First-principles data

| compound | symmetry | case | functional | atomic volume [Å³/atom] | observed |
|---|---|---|---|---|---|
| MnAuSn<sub>2</sub> | P-3m1 | - | r²SCAN | 22 | - |
| YHfSbO<sub>6</sub> | P-1 | - | r²SCAN | 12 | - |
| Ba<sub>2</sub>LuBiO<sub>6</sub> | R-3 | - | r2SCANh | 15 | - |
| WI<sub>2</sub>Cl<sub>4</sub> | C2/m | - | HSEsol | 32 | - |
| Ni4BP | P4/mmm | - | r²SCAN | 10 | - |
| Mn2TlAsTe | I4mm | - | HSE | 28 | - |
| MoOsSi | Pnma | no spin | r²SCAN | 14 | - |
| cubic NaMoS2 | F-43m | - | r²SCAN | 17 | - |
| cobalt dioxide | Pa-3 | - | r²SCAN | 8 | CoO2 (Cm): volume 10.12 Å³/atom (diffraction) |
| Rb<sub>5</sub>In<sub>4</sub>I<sub>9</sub> | I4/mmm | - | r²SCAN | 47 | - |
| MnPtF<sub>6</sub> | C2/m | - | r²SCAN | 25 | MnPtF6 (R-3): volume 13.30 Å³/atom (diffraction) |
| cubic perovskite strontium hafnate | - | - | r²SCAN | 14 | - |
| iron monoboride | I4<sub>1</sub>/amd | - | GGA-PBE | 8 | FeB (Pnma): volume 8.23 Å³/atom (300 K, diffraction) |
| CsPb<sub>3</sub>(B<sub>3</sub>O<sub>6</sub>)(SO<sub>4</sub>)<sub>2</sub> | P3m1 | - | r2SCAN+rVV10 | 15 | - |
| KCu<sub>4</sub>Te<sub>4</sub> | Pmma | - | r²SCAN | 28 | - |
| hafnium(IV) fluoride | Cmcm | - | GGA-PBE | 12 | HfF4 (C2/c): volume 11.89 Å³/atom (diffraction) |
| hexagonal strontium nickelate | P6<sub>3</sub>/mmc | - | r2SCAN+rVV10 | 12 | - |
| Ni<sub>5</sub>O<sub>4</sub>(AsO<sub>4</sub>)<sub>2</sub> | C2/m | - | r²SCAN | 11 | - |
| Li<sub>6</sub>RhBr<sub>8</sub> | I4/mmm | - | r2SCAN+rVV10 | 21 | - |
| K4HgO3 | C2/m | - | r²SCAN | 22 | - |
| EuSiF<sub>6</sub> | R-3 | - | r²SCAN | 14 | - |
| U2Mo | P6/mmm | - | r²SCAN | 18 | - |
| cubic lanthanum cobalt oxide | - | - | r²SCAN | 11 | volume 11.15 Å³/atom (diffraction) |
| lithium aluminum selenide | Cmmm | - | r²SCAN | 25 | - |